DFT results

At the HSE06 level, Li2MgSnTe4 in #82 shows a lattice constant a of 6.482 Å, a lattice constant c of 12.51 Å, a density of 4.215 g/cm³ and a mean distance to the nearest neighbour of 2.758 Å.
According to AM05, AgGaMg2SeTe3 in #9 (remark: doubtful: it includes the strain energy of another functional's geometry) has an energy relative to the Cm order with 67% unlike pairs of 14.53 meV/atom.
According to r2SCAN, BaP3 in P21/c has a lattice constant a of 6.540 Å, a lattice constant b of 7.824 Å, a lattice constant c of 8.207 Å, a density of 3.770 g/cm³, a mean distance to the nearest neighbour of 2.453 Å and a β of the conventional cell of 105.0 °. Measurements on BaP3 (P21/c) find a = 6.486, b = 7.71, c = 8.172 Å (on the paper's own axes).
At the r2SCAN level, Ba2SnTe3 in #15 shows a volume of 41 Å³/atom.